First-principles data

Formula, Symmetry, Case, Theory, Result, measured
Y2C3N6, "C2/m, no. 12", -, hybrid DFT (HSE06), unit-cell edge length a 14.29 Å; unit-cell edge length b 3.786 Å; c 5.206 Å; crystal density 3.534 g cm⁻³; average nearest-neighbor distance 1.421 Å; conventional-cell β 96.02 deg, -
ordered Cd0.6Hg0.2Zn0.2S, "R3m, no. 160", -, hybrid DFT (HSE06), unit-cell edge length a 4.099 Å; c 50.50 Å; crystal density 5.176 g cm⁻³; average nearest-neighbor distance 2.489 Å, -
wurtzite BeO, -, -2.4% uniaxial deformation along [1-100], hybrid DFT (HSE06), unit-cell edge length a 2.644 Å; c 4.376 Å; crystal density 3.088 g cm⁻³; average nearest-neighbor distance 1.621 Å; d_min(Be–first shell) 1.621 Å; longest Be bond length in the first coordination shell 1.648 Å, "unstrained BeO (bromellite (zincite type), P63mc): a = 2.698, c = 4.377 Å (299 K, X-ray diffraction); unstrained BeO (α, P63mc): density = 3.01 g/cm³"
vanadium sulfide V5S8, "C2/m, no. 12", +0.5% biaxial strain parallel to (100), DFT (r2SCAN), unit-cell edge length a 11.29 Å; unit-cell edge length b 6.962 Å; c 8.044 Å; crystal density 3.702 g cm⁻³; average nearest-neighbor distance 2.369 Å; d_min(S–first shell) 2.290 Å, "V5S8 (C2/m): b = 6.65 Å (powder X-ray diffraction, on the paper's own axes); unstrained V5S8 (C2/m): density = 3.9 g/cm³ (single crystal, F2/m setting, measured density)"
ordered Al2SiSe0.5S0.5, "C2, no. 5", -, hybrid DFT (HSE06), unit-cell edge length a 7.945 Å; unit-cell edge length b 11.38 Å; c 5.618 Å; crystal density 2.543 g cm⁻³; average nearest-neighbor distance 2.423 Å, -
UNBr, "P4/nmm, no. 129", -, rVV10, unit-cell edge length a 3.887 Å; c 8.444 Å; crystal density 8.641 g cm⁻³; average nearest-neighbor distance 2.603 Å, "a = 3.944, c = 7.95 Å (PbFCl type)"
Ta-W-Co compound TaWCo6, "Pmm2, no. 25", +2% biaxial strain parallel to (001), DFT (PBEsol), unit-cell edge length a 4.136 Å; unit-cell edge length b 5.183 Å; c 4.368 Å; crystal density 12.74 g cm⁻³; average nearest-neighbor distance 2.475 Å; d_min(W–first shell) 2.513 Å, -
Zr6SnBi2, P-62m, -, DFT (r2SCAN), unit-cell edge length a 7.765 Å; c 4.087 Å; crystal density 8.435 g cm⁻³; average nearest-neighbor distance 2.950 Å, -